formula & space group & case & theory & theoretical min. direct gap [eV] & observed \\
\hline
SnSiGe2 & R3m & (11-20) surface, 4.1 Å film, hydrogen-capped & PBEsol & 1.949 & - \\
Ga3Al2P5 & Cm, #8 & (0 1 0) facet, thickness t = 3.8 Å & HSE06@PBE & 2.960 & - \\
α-SnS & Pnma, #62 & (1 1 0) facet, thickness t = 7.6 Å & PBE0@PBE & 2.286 & bulk SnS (orthorhombic puckered-layer (Pmcn), Pnma): smallest direct gap = 1.28 eV (300 K, polarized reflection/transmission) \\
KO3Cl phase II & R3m, #160 & (11-20) facet, thickness t = 8.6 Å & HSE06@PBE & 6.962 & bulk KO3Cl (P21/m): band gap = 8.0 eV (reflection and photoemission yield spectra) \\